Computed values

Experiment gives unstrained In6S7 (P21/m) a band gap of 0.75 eV (intrinsic dark conductivity).
Q: What does DFT-r2SCAN give for In6S7 in P21/m, no. 11 (uniaxial strain ∥ [010]: +0.8%)?
A: The calculated minimum direct band gap is 0.464 eV.

Q: What does DFT (LDA) give for MnFe2PtPd2 in C2/m, no. 12 (fixed MnFe2PtNi2 cell)?
A: The mean density of states in a window of roughly ±0.2 eV centred on EF is 1.234 states/eV per atom, the spin polarization ratio near the Fermi energy is 31.99 % and the largest local magnetic moment (spin contribution) is 2.604 Bohr magnetons.

Task: estimate the SCAN+rVV10 result for CSe2 in Pa-3, no. 205.
Answer: directional harmonic mean hole mass ⟨1/mh*⟩⁻¹ 1.156 m0

Task: estimate the DFT-HSE06 result for Ni2FeTaO6 in R3, no. 146 (remark: doubtful).
Answer: electron band mass 2.69 m0

Q: What does mBEEF give for HfMoSiC3 in P3m1, no. 156 (remark: doubtful: it includes the strain energy of another functional's geometry)?
A: The E_form is 0.05 eV atom⁻¹.

Task: estimate the PET-OMat-S (machine-learned potential) result for TiV3Mo8 in P-4m2.
Answer: lowest zone-center optical phonon frequency (negative if imaginary) 110.4 cm^-1

Q: What does MACE-MPA-0 (machine-learned potential) give for Cs4CrGeBr12 in R-3m, no. 166?
A: The compression modulus is 9 GPa.

Task: estimate the TASK result for O in C2/m, no. 12 (pressurized to 6 GPa).
Answer: calculated VBM–CBM gap 1.04 eV